First-principles data

compound	symmetry	experimental value	functional	G-modulus [GPa]	Young modulus [GPa]
Ti2Co3Si	P6_3/mmc	-	DFT-r2SCAN	100	260
Ba2Zr6N9	P-1	-	DFT-r2SCAN	74	190
Sc4AlN3	Pmmn	-	DFT-r2SCAN	111	267
CsHfReN4	P6_3	-	r²SCAN+rVV10	24	59
Sc2ZrTa2C4	R-3m	-	DFT-r2SCAN	111	276
Mn3FeCo4	R-3m	-	DFT-r2SCAN	113	288
Zn2SnSiN4	Pc	-	r²SCAN+rVV10	92	236
R-Nb2O5	C2/m	Nb2O5 (P2/m): shear modulus = 58.5 GPa (polycrystal, 295 K, sonic resonance); Nb2O5 (phase not stated): Young's modulus = 180 GPa (298 K)	DFT-r2SCAN	55	148
CaHgTe2	C2/m	-	r²SCAN+rVV10	13	33
Zr12Al3N4	Pmm2	-	DFT-r2SCAN	76	191
Y4BiSb3	Pm-3m	-	DFT-r2SCAN	39	97
CsSc16N16	Cmmm	-	DFT-r2SCAN	41	104
La5AuTe4	C2/m	-	r²SCAN+rVV10	27	69
BaMg2Pt	Cmcm	-	r²SCAN+rVV10	22	55
PbZrO3	P2_1/c	-	DFT-r2SCAN	33	81
GeAs2O7	P2_1/c	-	r²SCAN+rVV10	40	97
Heusler Fe2VGa	-	-	DFT-r2SCAN	97	242
Cd4TeSe3	Pmm2	-	r²SCAN+rVV10	14	39
Ni5CuZn2N	P4/mmm	-	DFT-r2SCAN	64	172
Li2Ir	P6_3/mmc	-	DFT-r2SCAN	25	69
BeV2O6	P-1	-	r²SCAN+U	20	48
BaNi2B2	Cmcm	-	DFT-PBEsol	39	103
Ce2MnN3	Immm	-	DFT-PBEsol	108	272
Nb16N17	I-4m2	-	DFT-r2SCAN	219	537
Fe4GaB4	P-4m2	-	DFT-r2SCAN	130	327
Ta2O5	Cmmm	Ta2O5 (phase not stated): shear modulus = 58 GPa (effective C44 of textured sputtered film, surface acoustic waves), Young's modulus = 119 GPa (film, e-beam deposited on Co-Cr substrate)	r²SCAN+rVV10	37	98
LiFeIr3Al	Amm2	-	DFT-r2SCAN	120	303
V17SiO45	Cm	-	r²SCAN+U	39	97
Ba3Bi2O8	R-3m	-	DFT-r2SCAN	21	56
KNaCaY2ZrSb2TeBr2	P4/nmm	-	DFT (LDA)	22	57
LaNi2Zn3	Amm2	-	DFT-r2SCAN	32	87
Ni20Sn3B6	Fm-3m	-	DFT-r2SCAN	84	224